Calculated properties

Crystal; Symmetry; System; Theory; Remark; Calculated E_gap [eV]; experiment
Al₅BN₆; P31m; +1% uniaxial deformation along [0001]; GLLB-SC; -; 6.91; -
RbKNa2SeS; Imm2; -; HSE; -; 3.17; -
MoAlSi; Fdd2; -; HSE12s+SOC; -; 0.00; -
Mg2InGa3O8; R-3m; -; HSE; -; 4.45; -
CsSrInI6; P312; -; HSE; -; 2.82; -
lanthanum orthoantimonate; C2/c; lattice fixed to that of LaBiO₄; DFT-LDA; -; 2.04; -
ScGa₂Cu₃O₆; C2/m; -; GLLB-SC; -; 2.73; -
PbMgSeTe; R3m; lattice fixed to that of PbCdSeTe; SCAN; -; 0.74; -
Ti₄SiCN₂; Pmm2; lattice fixed to that of Mo₄SiCN₂; HISS; -; 0.00; -
AlIn3N4; P-43m; on the lattice of ScIn3N4; HSE; -; 1.16; -
MgCd₃STe₃; Pm; -; HSEsol; -; 1.22; -
zinc nitride; P6₃/mmc; -; r2SCAN50; -; 3.38; Zn3N2 (cubic anti-bixbyite, Ia-3): band gap = 1.15 eV (film, optical transmittance and reflectance)
Ba₂LuO₃Br; P4/nmm; -; GAM; -; 3.62; -
silicon carbide; P6̄m2; +1% strain along [112̄0], no Poisson relaxation; GFN1-xTB (tight binding); -; 2.21; unstrained SiC (phase not stated): band gap = 3.0 eV (298 K)
Rb₂PdH₆; Fm3̄m; at p = 3 GPa; PBEsol+DMFT; -; 3.16; -
TeO3; R-3c; +2.4% biaxial strain in the (0001) plane, other dimensions held; r²SCAN; doubtful: two programs disagree under PBEsol; 1.67; unstrained TeO3 (VF3-type rhombohedral (phase I, beta-TeO3), R-3c): band gap = 3.25 eV (powder)